Computed values

rock-salt ScN (space group Fm-3m), (0 0 1) slab, 8.9 Å film by GGA-PBE (remark: doubtful: it includes the strain energy of another functional's geometry) => specific surface energy 1.14 J/m2
alpha-SnO (space group P4/nmm), two-dimensional structure, 3 layers by optB86b-vdW => valence band maximum below the vacuum level 4.47 eV [experiment: SnO (P4/nmm): ionisation energy 4.65 eV (film, p-type, measured in air, photoelectron spectroscopy in air)]
zinc-blende GaN (space group F-43m), (1 1 0) slab, 6.4 Å film by Tersoff (force field) => specific surface energy 2.09 J/m2
rock-salt YbTe, (0 0 1) slab, 15.6 Å film by r2SCAN+D4 (remark: 4f levels left out) => EA 3.07 eV
CdZnCl4 (space group C2/m), sheet, 1 layer by HSE06@PBE => computed energy gap 5.43 eV
Au5Sb (space group R32), neutral N interstitial, 24-atom cell, Au-rich by PET-OMat-S (machine-learned potential) => E_f 2.89 eV
MgCdSSe (space group P3m1) by PBE+D3(BJ) => computed lowest direct band-gap energy E_dir 1.842 eV
PtZrS2Se2 (space group Pm), two-dimensional structure, 1 layer by DFT-LDA (remark: doubtful: it includes the strain energy of another functional's geometry) => formation energy per atom -0.86 eV per atom
ordered In0.25Al0.75As (space group Cm) by GGA-PBEsol => mean atomic volume 24.1 A^3/atom
SnZnAsSb (space group R3m), neutral arsenic-on-tin antisite, 28-atom cell by r²SCAN => density of states within about 0.4 eV of the Fermi energy 0.115 states/eV per atom
MgGeN2 (space group P3m1), (11-20) slab, 8.1 Å film by HSE => computed energy gap 1.91 eV [experiment: MgGeN2 (Pna21): band gap 4.28 eV (film, optical transmittance)]
Heusler GaMnCo2 (space group Fm-3m), (1 1 0) slab, 6.0 Å film by GGA-PBEsol => density of states within about 0.2 eV of the Fermi energy 0.984 states/eV per atom, spin polarization ratio near the Fermi energy -2.06 %, maximum local spin moment 3.056 μ_B
Bi4AsTe4Cl (space group C2/m) by PBE+D3(BJ) => formation energy per atom -0.25 eV per atom
ZrO2 (space group P42/nmc) by SCAN => computed largest spacing between adjacent energy levels near the Fermi level 4.580 eV, computed E_LUMO − E_HOMO 4.580 eV [experiment: band gap 5.8 eV (tetragonal)]
AlGaInP3 (space group P3m1), (11-20) slab, 4.0 Å film by RPBE+D3 => computed lowest direct band-gap energy E_dir 2.135 eV
Na2SO4-V, neutral interstitial sodium, 42-atom cell, from the pure elements by GGA-PBEsol => E_f 2.92 eV
IrO2 (space group P42/mnm), aluminum atom occupying an iridium lattice site, 1 in 8 by GGA-PBEsol => density of states within about 0.4 eV of the Fermi energy 0.443 states/eV per atom
Pt2Mo (space group Immm), (0 0 1) slab, 4.2 Å film by SevenNet-l3i5 (machine-learned potential) => specific surface energy 2.13 J/m2
ordered Ga0.5Al0.5N (space group P3m1), zinc atom occupying a gallium lattice site (site 1 of 2), 1 in 8 by r²SCAN => lattice parameter a 3.140 Å, unit-cell edge length c 10.23 Å, average bond length at the dopant site (4 nearest neighbors) 1.989 Å, change in average atomic volume 0.252 %
ordered Ge2.5Sn0.5N4 (space group Pm), neutral nitrogen vacancy defect (site 5 of 8), 28-atom cell by GGA-PBEsol (remark: doubtful: the moment doesn't fit the electron count, so bands are partly filled on this k-mesh) => computed largest spacing between adjacent energy levels near the Fermi level 0.474 eV, computed E_LUMO − E_HOMO 0.000 eV
ordered Cd0.5Zn0.5Se0.5Te0.5 (space group Cm) by r²SCAN => lattice parameter a 22.58 Å, lattice constant b 4.319 Å, unit-cell edge length c 7.493 Å
SnSi5C6 (space group R3), nitrogen atom occupying a carbon lattice site (site 4 of 4), 1 in 12 by PBE+D3(BJ) (remark: doubtful: it includes the strain energy of another functional's geometry) => substitutional energy 0.66 eV
ordered GaTe0.5Se0.25S0.25 (space group P3m1) by PBE+rVV10L => computed largest spacing between adjacent energy levels near the Fermi level 0.241 eV, computed E_LUMO − E_HOMO 0.241 eV
4H-Ge (space group P63/mmc), neutral vacancy (site 2 of 2), 32-atom cell, from the pure elements by GGA-PBEsol => E_f 2.17 eV